crystal, space group, system, functional, volume [Å^3/atom], experiment
Nb₆AsP₅, C2, +2% [100] uniaxial strain, CHGNet 0.3.0 (machine-learned potential), 16.5, -
NbAs, I41md, -, LDA, 16.9, volume 17.39 Å³/atom (diffraction)
bcc Sb, -, -, r²SCAN+D4, 26.4, "Sb (R-3m): volume 29.96 Å³/atom (4 K, diffraction)"
TiGeO₄, Cmmm, +2% (100) biaxial strain, rigid-ion Morse (force field), 10.2, -